Calculated properties

crystal, space group, case, theory, remark, calculated band gap [eV], measured
MgPbO2, P4mm, "sheet, 2 layers", HSE06@PBE, -, 2.60, -
C1 N2 Ta3, Amm2, "(0 1 0) face, 13.7-Å-thick slab", WC, -, 0.00, -
AgInS2, Pna21, "(010) surface, 8.2 Å film", HSE06@PBE, -, 2.32, "bulk AgInS2 (Pna21): band gap 2.01 eV (10 K, photoluminescence)"
cubic RbBH4, F-43m, "(0 0 1) face, 13.9-Å-thick slab", HSE06 hybrid DFT, -, 6.73, -
Mo1 Se1 Te1, Pmn21, "ultrathin sheet, 4-layer", HSEsol, "doubtful: the step to a band edge, which was taken from another method's bands, may not hold here", 0.39, -
3R-MoSe2, -, "ultrathin sheet, 3-layer", TPSS, -, 0.90, "MoSe2 (3-layer polytype, R3m): optical gap 1.4 eV (nanostructure, 2 layers, 4 K, photoluminescence)"
Al3 Ir1 Rh2, C2/m, -, DFT (PBE), -, 0.00, -
Sc2 Se2 Te1, R3m, -, rev-vdW-DF2, -, 0.28, -